Computed values

compound	symmetry	case	method	remark	result	expt.
GaKPH	P3m1, No. 156	-	HSE06	-	calculated widest gap in the density of states around EF 2.704 eV; calculated energy separation between the highest filled and lowest empty states 2.704 eV	-
In4P3As	Pmm2	Sb substituting for As, 1 in 4	CAM-B3LYP	-	calculated widest gap in the density of states around EF 3.163 eV; calculated energy separation between the highest filled and lowest empty states 3.163 eV	-
ZrGeO4 (zirconium orthogermanate)	I4_1/a, No. 88	-	HSE06	-	calculated widest gap in the density of states around EF 5.828 eV; calculated energy separation between the highest filled and lowest empty states 5.828 eV	-
Ni3V2O8	Cmce	-	SOGGA	-	calculated widest gap in the density of states around EF 0.509 eV; calculated energy separation between the highest filled and lowest empty states 0.509 eV	band gap 2.35 eV (Kagome staircase, commensurate antiferromagnetic state, single crystal, 1.6 K, optical absorption)
SeS2 (selenium disulphide)	P1, No. 1	-	r2SCAN+D3(BJ)	-	calculated widest gap in the density of states around EF 1.547 eV; calculated energy separation between the highest filled and lowest empty states 1.547 eV	-
Zn2MgS2Te	P3m1, No. 156	neutral magnesium vacancy defect (Vac_Mg), 54-atom supercell	LC-ωPBE	doubtful: the k-mesh, or the interpolation on it, may be too coarse	calculated widest gap in the density of states around EF 3.639 eV; calculated energy separation between the highest filled and lowest empty states 3.639 eV; total spin moment ms of the cell 2 Bohr magnetons; maximum spin magnetic moment on a single atom 0.214 Bohr magnetons	-
alpha-copper indium selenide	-	-	HISS	-	calculated widest gap in the density of states around EF 1.207 eV; calculated energy separation between the highest filled and lowest empty states 1.207 eV	band gap 1.04 eV (chalcopyrite, single crystal, 300 K, spectroscopic ellipsometry)
Al4In2PSb5	P1, No. 1	-	HSE06	-	calculated widest gap in the density of states around EF 1.037 eV; calculated energy separation between the highest filled and lowest empty states 1.037 eV	-
Zn2MgSSe2	Cm, No. 8	-	evGW0@r2SCAN	-	calculated widest gap in the density of states around EF 3.411 eV; calculated energy separation between the highest filled and lowest empty states 3.411 eV	-
PbFCl-type CaHCl	P4/nmm	-	HSE06	-	calculated widest gap in the density of states around EF 5.033 eV; calculated energy separation between the highest filled and lowest empty states 5.033 eV	-
CdK2N12	C2/m, No. 12	-	HSE06	-	calculated widest gap in the density of states around EF 4.342 eV; calculated energy separation between the highest filled and lowest empty states 4.342 eV	-
GaIn2N3	Cc, No. 9	aluminum-on-gallium substitution (Al_Ga), 1 in every 6 substituted	r2SCAN+rVV10	-	calculated widest gap in the density of states around EF 0.715 eV; calculated energy separation between the highest filled and lowest empty states 0.715 eV	-
Zr2PbBaO6	Cm, No. 8	sulfur-on-oxygen substitution (S_O) (site 4 of 4), 1 in every 18 substituted	r2SCANh	-	calculated widest gap in the density of states around EF 4.386 eV; calculated energy separation between the highest filled and lowest empty states 4.386 eV	-
AgAlS2	P3m1	Zn substituting for Ag, 1 in 9	MVS	-	calculated widest gap in the density of states around EF 2.644 eV; calculated energy separation between the highest filled and lowest empty states 0.000 eV	undoped AgAlS2 (I-42d): band gap 3.19 eV (single crystal, 300 K, thermoreflectance)
Cd5S3Te2	Cm, No. 8	selenium-on-sulfur substitution (Se_S) (site 2 of 3), 1 in every 9 substituted	HISS	-	calculated widest gap in the density of states around EF 1.048 eV; calculated energy separation between the highest filled and lowest empty states 1.048 eV	CdS0.6Te0.4 (alloy): optical gap 1.54 eV (film, direct allowed transition, Tauc plot)
La2PbSnO6	R3	Cl substituting for O (3-fold site), 1 in 24	MGGAC	-	calculated widest gap in the density of states around EF 2.003 eV; calculated energy separation between the highest filled and lowest empty states 0.000 eV	-
Al3GaSb4	Pm, No. 6	neutral gallium vacancy defect (Vac_Ga), 32-atom supercell	r2SCAN	-	calculated widest gap in the density of states around EF 0.865 eV; calculated energy separation between the highest filled and lowest empty states 0.000 eV	-
SnTi2Ba3O9	Cmm2, No. 35	neutral barium-on-titanium antisite (Ba_Ti), 30-atom supercell	PBEsol	-	calculated widest gap in the density of states around EF 2.991 eV; calculated energy separation between the highest filled and lowest empty states 2.991 eV	-
PdGeS2Se	C2/m	-	HSE06	-	calculated widest gap in the density of states around EF 2.053 eV; calculated energy separation between the highest filled and lowest empty states 2.053 eV	-
CuScSrSeTe2	Cmcm, No. 63	neutral scandium-on-strontium antisite (Sc_Sr), 36-atom supercell	EV93	-	calculated widest gap in the density of states around EF 0.325 eV; calculated energy separation between the highest filled and lowest empty states 0.000 eV	-
Si (elemental silicon)	C2/m, No. 12	substitutional aluminum (Al_Si) (site 1 of 4), doped with 6.25% aluminum	WC	-	calculated widest gap in the density of states around EF 0.257 eV; calculated energy separation between the highest filled and lowest empty states 0.000 eV	undoped Si (diamond, Fd-3m): band gap 1.11 eV (298 K)
Sr3V2O8 (strontium orthovanadate)	R-3m, No. 166	-	WC	-	calculated widest gap in the density of states around EF 3.651 eV; calculated energy separation between the highest filled and lowest empty states 3.651 eV	band gap 3.75 eV (powder, UV-vis diffuse reflectance)
Sn2Ca6O	Fm-3m, No. 225	-	HSE06	-	calculated widest gap in the density of states around EF 0.666 eV; calculated energy separation between the highest filled and lowest empty states 0.666 eV	-
SnTlAgF6	P312, No. 149	neutral interstitial argon atom (Ar_i), 27-atom supercell	r2SCANh	-	calculated widest gap in the density of states around EF 4.172 eV; calculated energy separation between the highest filled and lowest empty states 4.172 eV	-